Simulation summary

cubic Laves phase CeOs2
functional: r²SCAN
enthalpy of formation: -0.23 eV/atom

V5Ir2Si [#25], without spin polarization
functional: r²SCAN
volume: 13.3 Å³ per atom

NaNdS2 [#166]
functional: r²SCAN+rVV10
calculated density: 4.01 g/cm^3
energy above the convex hull of competing phases: -72 meV per atom

Rb2FeCrBr6 [#10]
functional: r²SCAN+U+rVV10
calculated density: 4.31 g/cm^3

ThZnAs2 [#140]
functional: r²SCAN
volume: 21.5 Å³ per atom

TlAgSe [#62]
functional: r²SCAN
calculated Eg (direct): 0.93 eV

Na3TaS4 [#161]
functional: PBE
volume: 23.9 Å³ per atom

MgMnRh2 [#123]
functional: r²SCAN
volume: 14.2 Å³ per atom

CuPS3 [#12]
functional: HSEsol
magnetization M: 0.00 μ_B/atom

Sn3Ir2Te3 [R-3]
functional: r²SCAN
calculated VBM–CBM gap: 0.28 eV

NiCoTi2O6 [R3]
functional: r²SCAN+U
magnetization M: 0.00 μ_B/atom

La2SnS5 [Pbam]
functional: G0W0 from r²SCAN
lowest direct r2SCAN+G0W0 bandgap: 0.85 eV
difference between the direct and fundamental band gaps (G0W0 from r2SCAN): 0.15 eV

Bi2MgTiO6 [#14]
functional: r²SCAN
volume: 12.1 Å³ per atom

Ba2NdNbO6 [C2/m]
functional: r²SCAN
volume: 15.9 Å³ per atom
expt.: volume = 15.69 Å³/atom (diffraction)

Ruddlesden-Popper SrGd2Al2O7
functional: r²SCAN
enthalpy of formation: -3.51 eV/atom

GaTaO4 [#7]
functional: r²SCAN
magnetization M: 0.00 μ_B/atom

RbFeCr2O8 [#12]
functional: r²SCAN+U
magnetization M: 0.00 μ_B/atom

RbMnF4 [#123]
functional: PBE
enthalpy of formation: -2.62 eV/atom

Cr2WO6 [#162]
functional: r²SCAN
calculated density: 7.13 g/cm^3
energy above the convex hull of competing phases: 23 meV per atom
cohesive energy: 5.93 eV/atom
expt.: Cr2WO6 (P42/mnm): density = 6680 kg/m³

Pa3HfS4 [#221]
functional: r²SCAN
G-modulus: 46 GPa
Young modulus: 125 GPa

LiYSiSe4 [#62]
functional: r²SCAN+rVV10
volume: 25.0 Å³ per atom

InSeBr [R3m]
functional: PBE
enthalpy of formation: -0.66 eV/atom

Na2Tl5 [#127]
functional: r²SCAN
calculated density: 8.84 g/cm^3
energy above the convex hull of competing phases: 63 meV per atom
cohesive energy: 1.84 eV/atom
total density of states (TDOS) at EF: 0.54 per eV per atom

ordered SmMg2.5Cd0.5Ni [#38]
functional: r²SCAN
volume: 22.0 Å³ per atom

Ba2TaO3N [#71]
functional: HSE06
volume: 16.1 Å³ per atom

VSbO5 [#15]
functional: r²SCAN
calculated density: 4.16 g/cm^3
energy above the convex hull of competing phases: -36 meV per atom
cohesive energy: 5.04 eV/atom

ZnBe2MoN4 [#4]
functional: r²SCAN
calculated density: 4.98 g/cm^3
cohesive energy: 4.93 eV/atom

Al2Se3 [Imm2]
functional: r²SCAN+rVV10
calculated density: 3.90 g/cm^3
cohesive energy: 4.11 eV/atom
expt.: Al2Se3 (phase not stated): cohesive energy = 3.93 eV per atom (heats of formation); Al2Se3 (wurtzite, P63mc): density = 3.9 g/cm³

KAlSe2 [C2/c]
functional: HSEsol
volume: 27.7 Å³ per atom

RbV2Br7 [#141]
functional: r²SCAN+U+rVV10
enthalpy of formation: -1.21 eV/atom

NaCuS [#63]
functional: HSE06
calculated VBM–CBM gap: 2.68 eV

double perovskite Cs2TlAgCl6
functional: r²SCAN+rVV10
calculated density: 4.52 g/cm^3
energy above the convex hull of competing phases: -29 meV per atom
cohesive energy: 3.05 eV/atom
total density of states (TDOS) at EF: 0.03 per eV per atom